a learned potential, on a structure that the potential relaxed and DFT didn't run on trigonal Na-Pt compound NaPt8 [No. 164] finished: volume by a learned potential, on a structure that it relaxed and DFT didn't = 14.96 Å³ per atom, formation energy by a learned potential, on a structure that it relaxed and DFT didn't = -0.027 eV per atom, energy above rivals by a learned potential, on a structure that it relaxed and DFT didn't = 56 meV per atom
a learned potential, on a structure that the potential relaxed and DFT didn't run on BaCu8Al3 [I41/amd] finished: volume by a learned potential, on a structure that it relaxed and DFT didn't = 15.21 Å³ per atom, formation energy by a learned potential, on a structure that it relaxed and DFT didn't = -0.098 eV per atom, energy above rivals by a learned potential, on a structure that it relaxed and DFT didn't = 90 meV per atom
a learned potential, on a structure that the potential relaxed and DFT didn't run on hexagonal Mg-Au compound MgAu2 [No. 189] finished: volume by a learned potential, on a structure that it relaxed and DFT didn't = 16.67 Å³ per atom, formation energy by a learned potential, on a structure that it relaxed and DFT didn't = -0.348 eV per atom, energy above rivals by a learned potential, on a structure that it relaxed and DFT didn't = 78 meV per atom
a learned potential, on a structure that the potential relaxed and DFT didn't run on tetragonal RuSrLiNaSi [No. 129] finished: volume by a learned potential, on a structure that it relaxed and DFT didn't = 25.47 Å³ per atom, formation energy by a learned potential, on a structure that it relaxed and DFT didn't = -0.290 eV per atom, energy above rivals by a learned potential, on a structure that it relaxed and DFT didn't = 44 meV per atom
a learned potential, on a structure that the potential relaxed and DFT didn't run on trigonal V13C8S6 [No. 162] finished: volume by a learned potential, on a structure that it relaxed and DFT didn't = 11.55 Å³ per atom, formation energy by a learned potential, on a structure that it relaxed and DFT didn't = -0.717 eV per atom, energy above rivals by a learned potential, on a structure that it relaxed and DFT didn't = 70 meV per atom
a learned potential, on a structure that the potential relaxed and DFT didn't run on rhombohedral Ta4C2Te [No. 166] finished: volume by a learned potential, on a structure that it relaxed and DFT didn't = 16.59 Å³ per atom, formation energy by a learned potential, on a structure that it relaxed and DFT didn't = -0.253 eV per atom, energy above rivals by a learned potential, on a structure that it relaxed and DFT didn't = 420 meV per atom
a learned potential, on a structure that the potential relaxed and DFT didn't run on tetragonal lanthanum nickel germanide (LaNiGe) [No. 129] finished: volume by a learned potential, on a structure that it relaxed and DFT didn't = 20.55 Å³ per atom, formation energy by a learned potential, on a structure that it relaxed and DFT didn't = -0.725 eV per atom, energy above rivals by a learned potential, on a structure that it relaxed and DFT didn't = 32 meV per atom
a learned potential, on a structure that the potential relaxed and DFT didn't run on monoclinic calcium scandium oxide (Ca3Sc4O9) [No. 12] finished: volume by a learned potential, on a structure that it relaxed and DFT didn't = 12.06 Å³ per atom, formation energy by a learned potential, on a structure that it relaxed and DFT didn't = -3.701 eV per atom, energy above rivals by a learned potential, on a structure that it relaxed and DFT didn't = 35 meV per atom
a learned potential, on a structure that the potential relaxed and DFT didn't run on orthorhombic potassium yttrium fluoride (K2YF5) [No. 63] finished: volume by a learned potential, on a structure that it relaxed and DFT didn't = 16.30 Å³ per atom, formation energy by a learned potential, on a structure that it relaxed and DFT didn't = -3.658 eV per atom, energy above rivals by a learned potential, on a structure that it relaxed and DFT didn't = 116 meV per atom [experimental value: K2YF5 (Pnma): volume = 16.20 Å³/atom (293 K, diffraction)]
a learned potential, on a structure that the potential relaxed and DFT didn't run on tetragonal ordered IrIn0.5Ga0.5 [No. 123] finished: volume by a learned potential, on a structure that it relaxed and DFT didn't = 15.09 Å³ per atom, formation energy by a learned potential, on a structure that it relaxed and DFT didn't = -0.322 eV per atom, energy above rivals by a learned potential, on a structure that it relaxed and DFT didn't = 14 meV per atom